Computed values

Calculations on a neutral V<sub>Pt</sub> center in Ir-Pt-Al compound Ir<sub>3</sub>PtAl<sub>4</sub> (P4/mmm, No. 123) (32-atom cell, from the pure elements) with PET-OMat-S (machine-learned potential) yield a formation energy of 1.7 eV.

Calculations on a neutral V<sub>In</sub> center in Sr-Au-In compound Sr<sub>2</sub>AuIn<sub>6</sub> (P-3, No. 147) (27-atom cell) with r2SCAN yield a density of states within about 0.4 eV of the Fermi level of 0.447 states/eV per atom.

With PBEsol, we obtain for a neutral V<sub>Pd</sub> center in Y-Pd-Ga compound YPd<sub>4</sub>Ga<sub>8</sub> (C2/m, No. 12) (26-atom cell, from the pure elements) a formation energy of 1.4 eV.

Calculations on rhombohedral LaNiO<sub>3</sub> with r²SCAN-L yield a density of states within about 0.4 eV of the Fermi level of 0.302 states/eV per atom.

With HSE06, we obtain for a neutral Y vacancy (next to 6 Sb) in Y4Sb3Bi (Pm-3m) (32-atom cell) a calculated gap between filled and empty levels of 0.000 eV.

With HSE06, we obtain for a Hf<sub>La</sub> center in LaRh<sub>2</sub>PtB (lanthanum rhodium platinum boride) (P2/m, No. 10) (1 in 6) a density of states within about 0.4 eV of the Fermi level of 0.230 states/eV per atom.

In the lab, K2PuCl6 (C2/m) shows a volume of 31.14 Å³/atom (diffraction). With MACE-MPA-0 (machine-learned potential), we obtain for K<sub>2</sub>PuCl<sub>6</sub> (potassium plutonium chloride) (C2/m, No. 12) a volume of 34 Å³ per atom.

Calculations on the (110) surface of FePt4Pd (P4/mmm) (7.7 Å film) with PBEsol yield a density of states within about 0.2 eV of the Fermi level of 1.305 states/eV per atom, a spin polarisation near the Fermi level of -2.99 % and a largest spin moment on one atom of 3.208 μB.

With HSE06, we obtain for a neutral V<sub>Cs</sub> center in CsNa<sub>2</sub>H<sub>3</sub> (cesium sodium hydride) (Immm, No. 71) (30-atom cell, from the pure elements) (remark: doubtful: it includes the strain energy of another functional's geometry) a formation energy of 3.3 eV.

Calculations on Na<sub>2</sub>TlBiI<sub>6</sub> (sodium thallium bismuth iodide) (R3, No. 146) with MVS yield a calculated widest gap near the Fermi level of 2.692 eV and a calculated gap between filled and empty levels of 2.692 eV.

Calculations on the (100) surface of TaMo (C2/m) (7.9 Å film) with r²SCAN+SOC yield a work function of 3.9 eV.

Calculations on a Mn<sub>Ag</sub> center in K<sub>2</sub>AgAs (potassium silver arsenide) (Cmcm, No. 63) (25% Mn) with PBEsol yield a calculated gap between filled and empty levels of 0.322 eV.

Calculations on the (110) surface of Pb7S3Se4 (C2/m) (8.3 Å film) with HSE06 yield an ionization potential of 5.1 eV.

With SOGGA, we obtain for ordered CdSe<sub>0.6</sub>Te<sub>0.4</sub>(010) (R3m, No. 160) (6.6 Å film) (remark: doubtful: it includes the strain energy of another functional's geometry) a surface energy of 0.3 J/m².

With GAM, we obtain for the (100) face of Ni-Zn-Al compound Ni<sub>4</sub>ZnAl (C2/m, No. 12) (7.6 Å film) a work function of 4.5 eV.

With HSE06, we obtain for the (100) surface of Li2TlAsS4 (I-42m) (16.5 Å film) an electron affinity of 4.0 eV.

Calculations on Y<sub>6</sub>CoNiTe<sub>2</sub> (yttrium cobalt nickel telluride) (Pm, No. 6) with BEEF-vdW yield a density of states within about 0.4 eV of the Fermi level of 0.909 states/eV per atom.

With r2SCAN, we obtain for a Pt<sub>Ti</sub> center (site 2 of 3) in TiTaO<sub>4</sub> (titanium tantalum oxide) (Cmm2, No. 35) (1 in 6) a substitution energy of 6.7 eV.

Calculations on a Ge<sub>Bi</sub> center (6-fold site) in Li-Ba-Bi compound Li<sub>4</sub>Ba<sub>3</sub>Bi<sub>4</sub> (C2/m, No. 12) (1 in 12) with PBEsol yield a density of states within about 0.4 eV of the Fermi level of 0.278 states/eV per atom.

With PET-OMAD-S (machine-learned potential), we obtain for the Y-Pd-Ag-Ga compound Y<sub>4</sub>PdAg<sub>2</sub>Ga (R-3m, No. 166) a volume of 22 Å³ per atom.

With HISS, we obtain for the (11-20) face of Cu-In-Sn compound Cu<sub>6</sub>InSn (P-6m2, No. 187) (8.1 Å film) (remark: doubtful) a density of states within about 0.2 eV of the Fermi level of 0.228 states/eV per atom.

Calculations on a neutral Zn vacancy (site 1 of 7) in MgZn7O8 (Cm) (32-atom cell, from the pure elements) with HSE06 (remark: doubtful: it includes the strain energy of another functional's geometry) yield a formation energy of 6.8 eV.

Calculations on a slab model of the (10-11) surface of Fr<sub>2</sub>BiF<sub>6</sub> (francium bismuth fluoride) (about 8 Å thick (on the ordered crystal's own axes), with Br for the outermost F) with PBEsol yield a calculated band gap of 0.0 eV.

With PET-MAD-S 1.6 (machine-learned potential), we obtain for a neutral Ca-on-Se antisite (next to 3 Ca, 2 Sr and 1 Y) in SrCa2YSe4 (P2/m) (32-atom cell, from the pure elements) a formation energy of 7.8 eV.